Calculated properties

## monoclinic Cl2 V1 [C2/m]
PBE+D3(BJ) results
lattice parameter along the a axis: 5.829 Å
unit-cell edge length b: 3.583 Å
unit-cell edge length c: 5.794 Å
mass per unit volume: 3.346 g/cm3
⟨dNN⟩: 2.448 Å
angle between the a and c axes of the conventional cell: 92.09 degrees
measured: Cl2 V1 (P-3m1): density = 3.09 g/cm³ (293 K)

## TiHf2Si6 [C222]
AM05 results
electronic DOS in a window of about ±0.2 eV centered on the Fermi energy: 0.379 states/eV per atom

## 9R Li [R-3m], ε_[0001] = +1%, uniaxial
MEAM (force field) results
volume: 21.4 Å^3/atom
measured: unstrained Li (R-3m): volume = 21.06 Å³/atom (20 K, diffraction)

## orthorhombic B3 Ga1 N3 P1 [Pmm2], at a pressure of 4 GPa
LDA results
computed E_gap: 1.40 eV

## cubic MoC [Fm-3m], fixed NbC cell
LDA (VWN) results
computed E_gap: 0.00 eV
measured: unstrained MoC (NaCl type, Fm-3m): band gap = 0 eV (a metal, no gap)

## orthorhombic ordered In0.6Ga0.4P0.2As0.8 [Imm2], sheared by +4.5% between the [001] and [010] axes
PBE results
energy difference ΔE with respect to the unstrained lattice: 6.486 meV atom⁻¹
τ_shear: 1.727 GPa

## TaNb2MoCo8 [R3m], -1% biaxial strain in the (0001) plane
PBEsol results
electronic DOS in a window of about ±0.4 eV centered on the Fermi energy: 1.467 states/eV per atom
electron spin polarization in an energy window around EF: -1.78 %
maximum local spin moment: 0.097 μ_B
energy difference ΔE with respect to the unstrained lattice: 4.387 meV atom⁻¹
average of the two in-plane principal stresses (tension taken as positive): -5.507 GPa

## Sr2NbTiO6 [I4/m]
r2SCAN results
formation energy per atom: -3.31 eV per atom

## trigonal Ag3 Al7 Co4 [P3m1]
PBE results
electronic DOS in a window of about ±0.4 eV centered on the Fermi energy: 0.628 states/eV per atom
electron spin polarization in an energy window around EF: -33.98 %
maximum local spin moment: 1.250 μ_B

## Mg6SeTe5 [Cmmm], +2.4% biaxial strain in the (001) plane, other dimensions held
MACE-MPA-0 (machine-learned potential) results
lowest Γ-point phonon frequency excluding acoustic modes (imaginary reported as negative): -110.4 1/cm

## Zr3CN2 [Immm]
PET-OMat-S (machine-learned potential) results
formation energy per atom: -1.56 eV per atom

## trigonal Ag2 Al3 [P-3m1]
PBE results
electronic DOS in a window of about ±0.2 eV centered on the Fermi energy: 0.348 states/eV per atom

## orthorhombic In3 P2 Sb1 [Imm2], fixed In3As2Sb cell
PBEsol results
⟨dNN⟩: 2.647 Å
average distance from the P site to its 4 nearest neighbors: 2.629 Å

## S1 Se1 Sn1, sheet
PBEsol results
formation energy per atom: -0.38 eV per atom

## rhombohedral Ag1 Cr1 S2 [R3m]
PBE+rVV10L+U results
maximum local spin moment: 3.096 μ_B
measured: ordered moment = 2.66 μB (for Cr, at 1.5 K, by neutron diffraction, on a powder)

## BaSrZr2O6 [Amm2], -1.5% biaxial strain in the (100) plane
rigid-ion Morse (force field) results
remark: doubtful
energy difference ΔE with respect to the unstrained lattice: 9.482 meV atom⁻¹
average of the two in-plane principal stresses (tension taken as positive): -7.234 GPa

## Pb2SSe, sheet
PET-MAD-S 1.6 (machine-learned potential) results
in-plane ⟨Y2D⟩: 31.53 N/m

## hexagonal ordered GaSe0.5S0.5 [P63mc]
SevenNet-l3i5+D3(BJ) (machine-learned potential) results
volume: 23.1 Å^3/atom

## rhombohedral Cu1 Li1 O6 Ta2 [R32]
PBE results
volume: 11.1 Å^3/atom

## tetragonal Bi1 K1 O6 Zr2 [I-42m]
PBEsol results
volume: 13.6 Å^3/atom

## tetragonal Pd2 Si1 [I4/mmm]
PBE results
mass per unit volume: 8.504 g/cm3
⟨dNN⟩: 2.483 Å
lattice parameter along the a axis: 3.984 Å
unit-cell edge length c: 5.929 Å
average distance from the Pd site to its 10 nearest neighbors: 2.713 Å
measured: Pd2 Si1 (P-62m): density = 9.6 g/cm³

## tetragonal B1 C1 Fe1 Tm1 [P41]
PBE results
volume: 12.5 Å^3/atom

## rhombohedral S3 Sb2 [R-3m], under biaxial strain of +2.4% in the (0001) plane, other dimensions fixed
PBE+D3(BJ) results
⟨dNN⟩: 2.730 Å
shortest Sb–neighbor distance in the first coordination shell: 2.688 Å
maximum first-shell bond length around antimony: 2.897 Å

## trigonal ordered Ga0.5Al1.5BN3 [P3m1]
PET-MAD-S 1.6 (machine-learned potential) results
single-crystal elastic constant C44: 114.9 GPa
Poisson's ratio (Hill): 0.302
theoretical Vickers hardness (Hv, empirical model): 16.14 GPa
longitudinal sound velocity vl (polycrystalline): 9.835 km s⁻¹
vt (polycrystal): 5.240 km s⁻¹
Debye temperature from elastic wave velocities: 834.5 K

## monoclinic Lu1 O8 Ta2 Y1 [P2], under biaxial strain of +2.4% in the (010) plane, other dimensions fixed
PBEsol results
computed min. direct gap: 4.299 eV

## monoclinic C1 N1 Nb2 [C2/m]
r2SCAN results
volume: 11.1 Å^3/atom

## Mo2 O8 Zr1, sheet, +0.5% in-plane biaxial strain
HSE06@PBE results
ionization potential: 9.96 eV

## PdTe2 [P-3m1]
rev-vdW-DF2 results
volume: 24.7 Å^3/atom
measured: volume = 23.90 Å³/atom (113 K, diffraction)

## zircon-type YAsO4, ε_[100] = -0.8%, uniaxial
PBE results
static dielectric constant κ: 10.4

## hcp Sc
r2SCAN results
remark: without LO-TO splitting
highest Γ-point phonon frequency: 236 1/cm
measured: highest zone-centre phonon = 230.5 cm⁻¹ (inelastic neutron scattering)

## In4GaP5 [Imm2]
LDA results
hole conductivity effective mass (directional harmonic mean): 0.128 m_e

## TeSe [P63mc]
SevenNet-0 (machine-learned potential) results
remark: doubtful: it relaxed to a cell whose proportions differ from the given one's by over 8%
formation energy per atom: 0.11 eV per atom